Hg2SnGeP4 (I-4)
functional: DFT-r2SCAN
cell volume per atom: 24 Å3/atom

C₂CuNiS₄Sb₄ (Cm)
functional: DFT-PBEsol
cell volume per atom: 18 Å3/atom

Al₂GaInP₃Sb (Amm2)
functional: SevenNet-0 (machine-learned potential)
cell volume per atom: 24 Å3/atom

Zn3CdSe8 (R-3)
functional: MACE-MPA-0 (machine-learned potential)
cell volume per atom: 23 Å3/atom

Au2ZnAl2 (Pmmn)
functional: PET-OMat-S (machine-learned potential)
cell volume per atom: 18 Å3/atom

PtU (R3̄m)
functional: DFT-PBEsol
cell volume per atom: 18 Å3/atom
measured: PtU (Cmcm): volume 21.93 Å³/atom (diffraction)

MnNi₅PdPt (P4/mmm)
functional: DFT-PBEsol
cell volume per atom: 12 Å3/atom

Au₄MgTi (P4/mmm)
functional: PET-OMAD-S (machine-learned potential)
cell volume per atom: 17 Å3/atom

AlCo₈Ti₃ (Pmmm)
functional: DFT-r2SCAN
remark: doubtful: it relaxed to a cell whose proportions differ from the given one's by over 8%
cell volume per atom: 12 Å3/atom

MgSSe₅Zn₅ (Pm)
functional: DFT-PBEsol
cell volume per atom: 22 Å3/atom

PbS₂Se₂Sn₂Zn (P1)
functional: PET-OMat-S (machine-learned potential)
cell volume per atom: 28 Å3/atom

Bi₂CoHfSc₃Zr₂ (Amm2)
functional: r2SCAN+rVV10
cell volume per atom: 22 Å3/atom